DFT results

Task: estimate the r²SCAN result for CaP4TiY2 (P2/m, monoclinic).
Answer: E_form -1.46 eV per atom

Q: What does GGA-PBEsol give for delafossite ScCuO2 (R-3m)?
A: The Voigt–Reuss–Hill shear modulus is 46.01 GPa, the E_VRH is 125.1 GPa, the stiffness matrix element C11 is 217.1 GPa, the stiffness matrix element C12 is 71.86 GPa and the stiffness matrix element C13 is 108.6 GPa.

Q: What does rVV10 give for hcp krypton (P6_3/mmc, hexagonal) (at 1.5 GPa)?
A: The B0 is 15 GPa.
As measured, Kr (fcc, Fm-3m) at ambient pressure has a bulk modulus of 3.5 GPa.

Task: estimate the MACE-MPA-0 (machine-learned potential) result for Ni7Rh3 (C2/m, monoclinic) (ε_biax = -2% in the (100) plane).
Answer: strain-induced change in total energy 12.15 meV atom⁻¹ and mean in-plane stress (negative in compression) -8.218 GPa

Task: estimate the rev-vdW-DF2 result for 2H-tungsten(IV) sulfide (P6_3/mmc, hexagonal).
Answer: CBM effective mass 0.53 m_0

Task: estimate the PET-OMat-S (machine-learned potential) result for Ag5Zn2 (P-1).
Answer: lowest zone-center optical phonon frequency (negative if imaginary) 67.89 cm⁻¹

Q: What does GGA-PBEsol give for Hf2N3Zr2 (R3m, rhombohedral) (-1.6% strain applied along the [0001] axis)?
A: The electronic density of states near the Fermi level (within about 0.2 eV) is 0.633 states/eV per atom, the strain-induced change in total energy is 3.401 meV atom⁻¹ and the uniaxial tensile stress (negative in compression) is -5.139 GPa.

Task: estimate the AM05 result for rutile molybdenum(IV) oxide (ε_biax = +1.5% in the (110) plane).
Answer: electronic density of states near the Fermi level (within about 0.2 eV) 0.425 states/eV per atom, spin polarisation near the Fermi level 39.01 % and maximum atom-resolved spin moment 1.788 μ_B

Task: estimate the GGA-PBEsol result for EuGe3Pt (I4mm, tetragonal) (constrained to the EuCoGe3 lattice).
Answer: total magnetic moment per atom 1.35 μ_B/atom
As measured, unstrained EuGe3Pt (BaNiSn3-type tetragonal, I4mm) has a saturation moment per atom of 1.3 μB (single crystal, in a saturating field, 1.85 K, magnetisation).

Q: What does PBEsol+DMFT give for L21 Co2MnSb?
A: The long-time d-shell moment in the paramagnet (maximum over sites) is 3.560 μ_B and the largest equal-time local magnetic moment of any d shell is 3.702 μ_B.

Q: What does optB86b-vdW give for C6H2B2Cl2O4 (P-1)?
A: The calculated energy gap is 3.43 eV.

Task: estimate the r²SCAN result for In2GaAlO6 (Cm).
Answer: CBM effective mass 0.26 m_0